| formula | symmetry | system | theory | result | experimental value |
|---|---|---|---|---|---|
| BiSm3O6 | Ia-3 | - | the study of doping limits (r2SCAN, against HSE06's band edges) | Fermi-level limit for hole doping, measured upward from the top of the valence band 0.53 eV; n-type doping limit below the conduction band minimum 1.80 eV | - |
| GaFeAc2O6 | R32 | - | DFT (r2SCAN) | largest local moment 3.83 μB; saturation magnetic polarisation Js 0.00 T; lowest energy among non-FM spin configurations, referenced to FM -191 meV per magnetic atom | - |
| VGaO4 | I-4 | - | DFT (r2SCAN) | net magnetic moment μ 0.0 μ_B/atom | - |
| Rh2Ir2Si3As | Pc | - | DFT (r2SCAN) | net magnetic moment μ 0.0 μ_B/atom | - |
| ZnAu4 | C2/m | - | DFT (r2SCAN) | volume per atom 17 Å3/atom | - |
| RhMg2 | I4/mmm | - | r2SCAN+rVV10 | net magnetic moment μ 0.0 μ_B/atom | - |
| FeO | C2/c | - | r2SCAN+U | volume per atom 10 Å3/atom | FeO (R-3m): volume = 10.05 Å³/atom (10 K, diffraction) |
| Be5Cd23Tl2S30 | P1 | - | r2SCANh | computed energy gap including spin-orbit interaction 0.99 eV; ρ_calc 4.75 g/cm3; signed distance to the hull of all other phases (positive above) 51 meV per atom | - |
| Co4YB(11-22) | P6/mmm | - | DFT (r2SCAN) | surface energy γ 2.1 J m⁻² | - |
| AuCs | Pm-3m | - | r2SCAN+rVV10 | ρ_calc 7.41 g/cm3; signed distance to the hull of all other phases (positive above) -20 meV per atom; cohesive energy 2.60 eV per atom | density = 7.065 g/cm³ (CsCl type) |
| Cr4C3 | Cmmm | - | DFT (r2SCAN) | net magnetic moment μ 0.0 μ_B/atom | - |
| ordered AlSb0.5As0.5 | R3m | - | r2SCAN+rVV10 | volume per atom 26 Å3/atom | - |
| V2O5 | P4/n | - | hybrid DFT (HSE06) | computed bandgap 2.4 eV | V2O5 (Pmmn): band gap = 2.23 eV |
| CoLi5N3 | Pmmn | neutral N vacancy, N-rich | DFT (r2SCAN) | E_f 0.6 eV | - |
| Al2CaSiN4 | P2_1 | - | hybrid DFT (HSE06) | computed minimum direct band gap 4.14 eV | - |
| Co3NaSe3 | P6_3/m | - | DFT (r2SCAN) | largest local moment 1.98 μB; saturation magnetic polarisation Js 0.00 T; lowest energy among non-FM spin configurations, referenced to FM -61 meV per magnetic atom | - |
| CaGe | I4_1/amd | - | DFT (r2SCAN) | net magnetic moment μ 0.0 μ_B/atom | - |
| MgCaSrLi2SiN4 | P2_1/m | - | HSEsol | formation energy -1.0 eV per atom | - |
| CsSc2ZrSbTe3 | R3m | - | DFT (r2SCAN) | incompressibility 45 GPa | - |
| HgPd2Zr6(110) | I4/mmm | - | DFT (r2SCAN) | E_vac − EF 3.8 eV | - |
| Ag5Bi4Se4S5 | I4/mmm | (001) surface | r2SCAN+rVV10 | surface energy γ 0.5 J m⁻² | - |
| AlPtLi2(331) | F-43m | - | DFT (r2SCAN) | surface energy γ 1.1 J m⁻² | - |
| Ca3UO10C2 | P2_1/c | - | hybrid DFT (HSE06) | computed minimum direct band gap 3.91 eV; ρ_calc 4.57 g/cm3; signed distance to the hull of all other phases (positive above) 26 meV per atom | - |
| La2BC | P2_1/m | - | DFT (r2SCAN) | formation energy -0.4 eV per atom | - |